{"compound": "TlBiTe₂", "space_group": "R3̄m, #166", "system": "at the r2SCAN+rVV10 geometry", "method": "QSGW with the vertex", "theoretical direct band gap [eV]": 0.74}
{"compound": "Bi₂ZnB₂O₇", "space_group": "Pba2, #32", "system": "r²SCAN-relaxed geometry", "method": "r²SCAN0", "theoretical direct band gap [eV]": 4.93}
{"compound": "InBr", "space_group": "Cmcm, #63", "measured": "smallest direct gap 2.33 eV (2 K, polarised reflection)", "method": "rev-vdW-DF2", "theoretical direct band gap [eV]": 1.26}
{"compound": "chalcopyrite ZnGeAs₂", "measured": "band gap 1.15 eV", "method": "r²SCAN+D3", "theoretical direct band gap [eV]": 0.71}